Computed values

1. orthorhombic Sc2Pt4SiGe (Amm2): DFT-HSE06 volume 16 Å³/atom
2. SrCuAsF (P4/nmm): DFT-r2SCAN volume 18 Å³/atom
3. monoclinic CuSi2P3 (Cm): DFT-PBEsol volume 18 Å³/atom
4. hexagonal Au-Ag compound AuAg5 (P-62m): DFT-PBEsol volume 17 Å³/atom
5. monoclinic Mn-Co-Pd-Au compound MnCoPdAu6 (Cm): MACE-MPA-0 (machine-learned potential) volume 17 Å³/atom
6. tetragonal CsSrTeF (P4/nmm): DFT-HSE06 volume 32 Å³/atom
7. trigonal HgZn2S3 (mercury zinc sulfide) (P3m1): DFT-HSE06 volume 22 Å³/atom
8. trigonal Ag-Cu compound AgCu2 (P3_112): MACE-MPA-0 (machine-learned potential) volume 14 Å³/atom
9. monoclinic TiSnS4 (titanium tin sulfide) (P2_1/c): DFT-r2SCAN volume 19 Å³/atom
10. cubic Al4Sb3P (P-43m): DFT-HSE06 volume 27 Å³/atom
11. tetragonal LiAgHgBr4 (lithium silver mercury bromide) (I-4): r2SCAN+SOC volume 31 Å³/atom
12. tetragonal TaMoN (tantalum molybdenum nitride) (P4/nmm): PET-OMat-S (machine-learned potential) volume 13 Å³/atom; vs experiment: volume = 12.34 Å³/atom (diffraction)
13. triclinic GaBiV2O8 (gallium bismuth vanadium oxide) (P-1): PET-MAD-S 1.6+D3(BJ) (machine-learned potential) volume 11 Å³/atom
14. Co2Pd3Ni4 (C2/m): DFT-PBEsol volume 12 Å³/atom
15. trigonal Cd2HgZn3Te6 (cadmium mercury zinc telluride) (P31m): Stillinger-Weber (force field) volume 31 Å³/atom
16. monoclinic Ag2ZnSi2 (silver zinc silicide) (C2/m): mBEEF volume 18 Å³/atom
17. CrBr2 (P42/mnm): SevenNet-0 (machine-learned potential) volume 30 Å³/atom
18. orthorhombic Ta-Ti-Nb-Mo compound TaTiNbMo5 (Fmm2): DFT-HSE06 volume 16 Å³/atom
19. tetragonal Hf-Pd-Cu compound Hf4PdCu (P4/mmm): DFT-PBEsol volume 18 Å³/atom
20. tetragonal Mg2SSe (I-42d): PBEsol+D3(BJ) volume 24 Å³/atom
21. monoclinic Ru-Ir-Rh-Co compound Ru4IrRh3Co2 (C2): DFT-PBEsol volume 13 Å³/atom
22. tetragonal Ta-Pd-Cu compound TaPd2Cu (P4/mmm): r2SCAN+SOC volume 15 Å³/atom
23. orthorhombic Mg2NbSb3 (magnesium niobium antimonide) (Cmcm): PET-OMat-S (machine-learned potential) volume 24 Å³/atom
24. monoclinic Ag2AlGaSe4 (silver aluminum gallium selenide) (Pc): DFT-HSE06 volume 25 Å³/atom
25. triclinic Cu8Zn2GaGe (copper zinc gallium germanide) (P-1): MACE-MPA-0 (machine-learned potential) volume 13 Å³/atom
26. Ba2TaS2Se2 (I4/mmm): DFT-PBEsol volume 26 Å³/atom
27. HfVBi (I4/mmm): PET-OMat-S (machine-learned potential) volume 22 Å³/atom
28. tetragonal WVO4 (tungsten vanadium oxide) (P-42_1m): DFT-PBEsol volume 10 Å³/atom
29. orthorhombic Nb-V-W compound NbV2W9 (Immm): DFT-r2SCAN volume 16 Å³/atom
30. Ag3PS3 (R3c): MACE-MPA-0 (machine-learned potential) (remark: doubtful: it relaxed to a cell whose proportions differ from the given one's by over 8%) volume 22 Å³/atom
31. ZrSnPtS6 (Cm): rev-vdW-DF2 volume 21 Å³/atom
32. monoclinic YbH2O2Cl (P2_1/m): MACE-MPA-0 (machine-learned potential) volume 13 Å³/atom; vs experiment: volume = 11.44 Å³/atom (141 K, diffraction)